First-principles data

r2SCAN predicts that HfZrTiSiSe₈ (I4̄, #82) has an energy of formation of -0.99 eV/atom.
When NbAs (I41md) is measured, the volume is 17.39 Å³/atom (diffraction). HISS predicts that NbAs (Cmcm) has a volume of 16.7 Å³/atom.
PET-OMat-S (machine-learned potential) predicts that Sc8Sn4TeSe3 (R-3m) has a lowest optical phonon at the zone centre (negative if imaginary) of 46.16 cm⁻¹.
OFR2 predicts that NbMoS₄ (R3m, #160) has a calculated band gap of 0.00 eV.
r2SCAN gives Mg₄Pd₃Cd (R3̄m, #166) a density of 6.535 g/cm³, a mean distance to the nearest neighbour of 2.726 Å, a lattice constant a of 4.553 Å, a lattice constant c of 22.46 Å and a mean distance from the Cd site to its 8 nearest neighbours of 2.860 Å.
HSE06 gives NbIrCo (P6₃/mmc, #194) an elastic constant C33 of 547.6 GPa, an elastic constant C44 of 127.1 GPa, a Poisson's ratio (Hill average) of 0.293, a longitudinal speed of sound in a polycrystal of 5.930 km/s, a transverse speed of sound in a polycrystal of 3.210 km/s and an elastic Debye temperature of 447.0 K.
HSE06 gives WC-type NbN (+1.5% shear strain between [11-20] and [1-100]) a density of states within about 0.2 eV of the Fermi level of 0.026 states/eV per atom.
LDA gives Ta3WSi2C6 (P3m1) (remark: doubtful: it includes the strain energy of another functional's geometry) an energy of formation of 0.19 eV/atom.
MS-B86bl gives Ti₅Mo₄ (P3̄m1, #164) (+2.4% biaxial strain in the (10-10) plane) a density of states within about 0.2 eV of the Fermi level of 1.197 states/eV per atom.
PBEsol predicts that B2 TiAl (Pm3̄m, #221) has a density of states within about 0.2 eV of the Fermi level of 1.163 states/eV per atom and a mean Fermi velocity of 2.747 10⁵ m/s.
HSEsol gives ordered Mg₀.₇₅Hg₀.₂₅Se (Pmm2, #25) (on the lattice of Cd3HgSe4) a mean electron mass of 0.17 m_e.
PBEsol gives RbPbBi (P63mc) (on the lattice of RbSnBi) a shear modulus (Hill average) of 10.96 GPa, a Young's modulus (Hill average) of 28.26 GPa, an elastic constant C11 of 39.45 GPa, an elastic constant C12 of 19.22 GPa and an elastic constant C13 of 14.55 GPa.